Simulation summary

hexagonal rubidium trichloromanganate (RbMnCl₃) [P6₃22, no. 182] was studied in r2SCAN+U, where its V/N equals 32.8 A^3/atom. Within DFT-r2SCAN, trigonal As₃Ga₃Na₄O₂ [P3m1, no. 156] (non-spin-polarized) is found to have a V/N of 18.7 A^3/atom. Within HSEsol, tetragonal Ba₂Cl₂O₂Pd [I4/mmm, no. 139] is found to have a V/N of 19.8 A^3/atom. MgBe2F6 [C2] was studied in DFT-PBE, where its V/N equals 14.3 A^3/atom. Within DFT-r2SCAN, B2O3 [C2] is found to have a V/N of 68.4 A^3/atom. In experiments on B2O3 (P3121), the volume is 9.05 Å³/atom (diffraction). Within r2SCAN+rVV10, cubic CsGeCl3 [Pm-3m] is found to have a V/N of 28.7 A^3/atom. Within DFT-r2SCAN, tetragonal BCrSi₂W₄ [I4/mcm, no. 140] is found to have a V/N of 12.9 A^3/atom. Cu2WO4 [I41/amd] was studied in DFT-PBE, where its V/N equals 16.2 A^3/atom. As measured, Cu2WO4 (P1) has a volume of 12.58 Å³/atom (diffraction). Ca2MoCl6 [Imma] was studied in r2SCAN+U, where its V/N equals 26.2 A^3/atom. monoclinic tungsten(V) oxytrichloride (WOCl₃) [C2, no. 5] was studied in r2SCAN+U+rVV10, where its V/N equals 25.3 A^3/atom. Within DFT-r2SCAN, monoclinic InLuPt₂ [C2/m, no. 12] is found to have a V/N of 18.6 A^3/atom. orthorhombic barium ferrate(VI) (BaFeO₄) [Pnma, no. 62] was studied in r2SCAN+U, where its V/N equals 15.2 A^3/atom. Experimentally, it has a volume of 15.08 Å³/atom (diffraction). Within DFT-r2SCAN, Y3Pt2HgPb3 [I-4m2] (no spin) is found to have a V/N of 26.1 A^3/atom. Within DFT-r2SCAN, hexagonal N₃TaZr [P6₃mc, no. 186] is found to have a V/N of 12.7 A^3/atom. trigonal BrGa₃I₂Te₃ [P31m, no. 157] was studied in r2SCAN+rVV10, where its V/N equals 34.0 A^3/atom. orthorhombic B₆Ni₃Y₂ [Cmmm, no. 65] was studied in DFT-PBE, where its V/N equals 10.6 A^3/atom. hexagonal trirubidium antimonide [P6₃/mmc, no. 194] was studied in r2SCAN+rVV10, where its V/N equals 47.9 A^3/atom. KPrTe2 [R-3m] was studied in DFT-r2SCAN, where its V/N equals 38.3 A^3/atom. In experiments on it, the volume is 37.21 Å³/atom (diffraction). Within DFT-PBE, monoclinic LaO₆TaTi [C2, no. 5] is found to have a V/N of 13.5 A^3/atom. Within DFT-r2SCAN, L-antimony(III) oxide fluoride is found to have a V/N of 17.7 A^3/atom. In the lab, SbOF (Pnma) shows a volume of 16.62 Å³/atom (diffraction). Within r2SCAN+rVV10, rhombohedral Cl₄Mg₂Te₂W [R3m, no. 160] is found to have a V/N of 23.4 A^3/atom. Within r2SCAN+rVV10, hexagonal BaNaSb [P6̄2m, no. 189] is found to have a V/N of 34.9 A^3/atom. Ag2La2MgTe5 [R3m] was studied in r2SCAN+rVV10, where its V/N equals 33.6 A^3/atom. Within r2SCAN+rVV10, monoclinic rhodium triiodide (RhI₃) [C2/m, no. 12] (non-spin-polarized) is found to have a V/N of 32.5 A^3/atom.